Computed values

compound  symmetry  system  method  result  experimental value
F₆Pb₂Ra  Immm, no. 71  -  HSE06  volume per atom 19 Å3/atom  -
SrPd  Pm-3m  -  r²SCAN  magnetic moment 0.0 Bohr magnetons per atom  -
Ba₂GeRh  Amm2, no. 38  -  r²SCAN  enthalpy of formation -0.5 eV per atom  -
Cs2ZnF4  Pnma  -  r²SCAN  high-frequency dielectric constant 2.21; frequency of the lowest Γ-point optical mode 25 cm-1; highest zone-centre vibrational frequency including the LO shift 509 cm-1  -
In2TiOF4  Pnma  -  r2SCAN+rVV10  magnetic moment 0.0 Bohr magnetons per atom  -
Zn2GaSbN4  I-4  element: Sb  PBEsol, harmonic  softest optical mode frequency at q = 0 in GGA-PBEsol (negative if unstable) 150 cm-1; highest Γ-point phonon frequency without LO-TO splitting (PBEsol) 674 cm-1; min ω_ph(q) over cell-doubling q (PBEsol, < 0 if imaginary) 99 cm-1; PBEsol frequency of the most unstable phonon mode (negative, or 0 if no mode is unstable) 0 cm-1; maximum phonon frequency (PBEsol) 707 cm-1; PBEsol mean phonon frequency ⟨ω⟩ 370 cm-1  -
AuNa₄PbSb  R3m, no. 160  -  GGA-PBE  magnetic moment 0.0 Bohr magnetons per atom  -
KZn4AsP2  R-3m  -  r2SCAN, averaged at 300 K  average hole effective mass 0.53 m_0  -
BaSn₃Zn  I4mm, no. 107  -  r²SCAN  volume per atom 29 Å3/atom  -
BiITe  F4̄3m, no. 216  -  r2SCAN+rVV10  enthalpy of formation -0.4 eV per atom  BiITe (P3m1): formation enthalpy = -82.58 kJ/mol, or -0.2853 eV/atom (298 K, EMF data of Aliev and Babanly 2008)
F₃NbS  Imm2, no. 44  -  the Bethe-Salpeter equation (on r2SCAN's bands)  E_b^BSE (lowest singlet exciton) 2.443 eV; splitting between the lowest singlet and the lowest bright exciton 1341 meV; splitting between the lowest singlet and the first non-dark singlet 385 meV; energy of the lowest singlet exciton relative to the lowest triplet 631.7 meV  -
ISbTe  C2/m, no. 12  -  r2SCAN+rVV10 with independent particles and HSE06's gap  ε_∞ (IPA) 11.73; spread of the absorption onset energy E_onset between polarisations 0.20 eV; optical absorption coefficient α at 589 nm 11.76 per μm  -
Cl₂Cs₄O  I4/mmm, no. 139  -  r2SCAN+rVV10  enthalpy of formation -1.8 eV per atom  -
Cl₆SrTi  P1, no. 1  -  r2SCAN+rVV10  crystallographic density D_x 2.75 g/cm^3; crystal binding energy relative to isolated atoms 4.09 eV per atom  -
GeP2  Pmc21  -  r2SCAN+rVV10  electron DOS mass 1.15 m_0; electron effective mass in the lightest direction 0.13 m_0; largest principal value of the conduction-band effective mass tensor 3.96 m_0; splitting between the lowest and next conduction bands at the conduction band minimum 0.29 eV; hole density-of-states effective mass 2.27 m_0; effective hole mass m_h* along the direction of smallest mass 0.43 m_0  -
CInNb₂S₂  P3̄m1, no. 164  -  r2SCAN+rVV10  smallest principal value of the plasma frequency tensor 1.17 eV; max. eigenvalue of the ω_p tensor 5.95 eV; Fermi velocity (RMS average) 6.88 10⁵ m/s; ρλ 16.3 10⁻¹⁶ Ω m²; resistivity × electron MFP, best axis 11.3 10⁻¹⁶ Ω m²; product of bulk resistivity and mean free path along the least favourable axis 159.3 10⁻¹⁶ Ω m²  -